DFT-LDA predicts that cesium potassium silver phosphide (Cs3KAg2P2) (space group Pm, #6) has a cell volume per atom of 30.4 A^3/atom.
DFT (PBEsol) gives In4SeS (space group Amm2) (+0.5% biaxial strain in the (001) plane) an electronic density of states near the Fermi level (within about 0.2 eV) of 0.259 states/eV per atom, an energy difference ΔE with respect to the unstrained lattice of 0.140 meV atom⁻¹ and an average in-plane stress (σxx + σyy)/2 (tensile > 0) of 0.247 GPa.
Stillinger-Weber (force field) predicts that Cd6S2Se3Te (space group Cm, #8) (biaxial ε∥ = +0.8%, (001) plane) has a cell volume per atom of 28.0 A^3/atom.
r2SCAN meta-GGA gives La2Cr2C3 (space group C2/m) an average Cr-site bond length (4 nearest neighbors) of 1.961 Å.
r2SCAN+D4 predicts that C2H9N4O4P (space group Cc, #9) (at p = 3 GPa) has a cell volume per atom of 7.9 A^3/atom. Experimentally, C2H9N4O4P (Cc) at ambient pressure has a volume of 9.31 Å³/atom (293 K, diffraction).
DFT-LDA predicts that CoNi3Se2S2 (space group Cmm2, #35) has an electronic density of states near the Fermi level (within about 0.2 eV) of 0.735 states/eV per atom, an electron spin polarization in an energy window around EF of 29.80 % and a maximum local spin moment of 1.041 Bohr magnetons.
DFT (PBEsol) predicts that Pb2TeS (space group P4/mmm, #123) has a cell volume per atom of 29.9 A^3/atom.
r2SCAN+D3(BJ) predicts that Nb2SiSe2 (space group R-3m, #166) has a mass density of 6.171 g cm⁻³, a ⟨dNN⟩ of 2.559 Å, a unit-cell parameter a of 3.581 Å, a c lattice constant of 27.02 Å and an average Si-site bond length (6 nearest neighbors) of 2.503 Å.
PET-MAD-S 1.6 (machine-learned potential) gives Al5As4Sb (space group Imm2, #44) (biaxial ε∥ = +1.2%, (001) plane) an energy difference ΔE with respect to the unstrained lattice of 2.121 meV atom⁻¹ and an average in-plane stress (σxx + σyy)/2 (tensile > 0) of 1.145 GPa.
r2SCAN meta-GGA predicts that Ti2IrRhCo2Al2 (space group P-4m2, #115) has a computed bandgap of 0.00 eV.
PET-MAD-S 1.6 (machine-learned potential) gives TlInS (space group C2/m) a formation energy from the elements of -0.44 eV per atom.
DFT (PBEsol) gives Fe5Co6Ga intermetallic (space group Cmmm, #65) ([001], [010] shear strain component = +0.75%) an electronic density of states near the Fermi level (within about 0.4 eV) of 0.768 states/eV per atom, an electron spin polarization in an energy window around EF of -57.53 %, a maximum local spin moment of 2.778 Bohr magnetons, an energy difference ΔE with respect to the unstrained lattice of 0.296 meV atom⁻¹ and a stress in shear of 1.135 GPa.
DFT (PBEsol) predicts that magnesium vanadium fluoride (MgVF6) (space group C2/m, #12) (C2/m ordering, 100% unlike pairs) has a total magnetic moment per atom of 0.12 μB per atom.
DFT (PBEsol) predicts that MgLa2Co2 intermetallic (space group Cmmm, #65) (under uniaxial strain of +2.4% in the [001] direction) has an electronic density of states near the Fermi level (within about 0.2 eV) of 1.130 states/eV per atom, an electron spin polarization in an energy window around EF of -28.13 %, a maximum local spin moment of 0.879 Bohr magnetons, an energy difference ΔE with respect to the unstrained lattice of 1.342 meV atom⁻¹ and a tension-positive uniaxial stress of 1.034 GPa.
DFT (PBEsol) predicts that W2RuCu (space group P4/mmm) has a lowest optical-branch frequency at the BZ center (negative for an imaginary mode) of 126.5 cm^-1.
PBEsol0 predicts that CuCd2GaS4 (space group I-42m) (-1% uniaxial strain along [001]) has a computed bandgap of 2.49 eV.
r2SCAN meta-GGA gives Mg3La3Pt2Li intermetallic (space group P-62m, #189) a mass density of 6.682 g cm⁻³, a ⟨dNN⟩ of 2.968 Å, a unit-cell parameter a of 7.845 Å, a c lattice constant of 4.135 Å and an average Li-site bond length (6 nearest neighbors) of 2.829 Å.
PET-MAD-S 1.6 (machine-learned potential) predicts that HfZrAg intermetallic (space group I4mm, #107) has a Debye characteristic temperature from elastic data of 260.5 K.
HSE06+D3(BJ) predicts that AsO (space group Cmc21, #36) (at p = 4.5 GPa) has a computed bandgap of 0.00 eV.
DFT (PBEsol) gives Pt7Ni3 intermetallic (space group C2/m, #12) (ferromagnetic configuration) an electronic density of states near the Fermi level (within about 0.4 eV) of 1.493 states/eV per atom, an electron spin polarization in an energy window around EF of -26.01 % and a maximum local spin moment of 0.631 Bohr magnetons.
EV93 predicts that HfTaSi3C5 (space group Cm) (on the lattice of TaTiSi3C5) has an electronic density of states near the Fermi level (within about 0.2 eV) of 0.194 states/eV per atom.
r2SCAN meta-GGA predicts that Zr2Ti2IrCu intermetallic (space group P4/mmm, #123) has an electronic density of states near the Fermi level (within about 0.2 eV) of 0.512 states/eV per atom.
DFT (PBEsol) predicts that CuGa2PS2 (space group I-4m2, #119) (under uniaxial strain of +4.5% in the [001] direction) has a directional harmonic mean hole mass ⟨1/mh*⟩⁻¹ of 0.261 m₀.
SCAN predicts that gallium carbide (Ga4C3) (space group R-3m, #166) has a computed minimum direct band gap of 1.331 eV.
DFT (PBEsol) predicts that Mg2LaNi9 intermetallic (space group R-3m, #166) (remark: doubtful) has an electron spin polarization in an energy window around EF of -15.17 % and a maximum local spin moment of 0.205 Bohr magnetons.
HSE06 hybrid DFT gives Sr2AgHgBi2 (space group P3m1) (+0.75% biaxial strain in the (0001) plane) a computed bandgap of 0.00 eV.
MACE-MPA-0 (machine-learned potential) gives CoPt3Al2 intermetallic (space group P4mm, #99) a cell volume per atom of 14.0 A^3/atom.
rev-vdW-DF2 predicts that cinnabar-type HgSe (at p = 1 GPa) has a cell volume per atom of 25.6 A^3/atom. In the lab, HgSe (F-43m) at ambient pressure shows a volume of 28.07 Å³/atom (diffraction).
vdW-DF predicts that LiScZr2O6 (space group R3) (remark: doubtful) has a directional harmonic mean hole mass ⟨1/mh*⟩⁻¹ of 2.923 m₀.
DD-r2SCANH predicts that X2-Sc2SiO5 (space group C2/c) (+1.5% biaxial strain in the (001) plane) has a computed minimum direct band gap of 7.426 eV.
HSE03 predicts that Hf3Pb intermetallic (space group Pm-3n, #223) has a computed bandgap of 0.00 eV.
r2SCAN meta-GGA gives YCo intermetallic (space group Cmcm, #63) a longest center-to-vertex distance in the Y coordination polyhedron of 3.068 Å.